ErCrO3 (Pnma): theory against experiment

Band gap: calculated: GGA-PBEsol 0.00 eV; SCAN+rVV10 1.57 eV | expt.: 3.28 eV (powder, UV-Vis diffuse reflectance)
Static dielectric constant: calculated: r²SCAN+U and HSE06 15.4 | expt.: 23 (polycrystal, impedance spectroscopy)
Volume: calculated: r²SCAN+U 10.73 Å³/atom; r²SCAN+U+rVV10 10.64 Å³/atom; MACE-MPA-0 (machine-learned potential) 11.23 Å³/atom; r²SCAN 10.69 Å³/atom; GGA-PBEsol 10.61 Å³/atom; GGA-PBE 10.91 Å³/atom; rigid-ion Morse (force field) 11.1 Å³/atom | expt.: 10.83 Å³/atom (diffraction)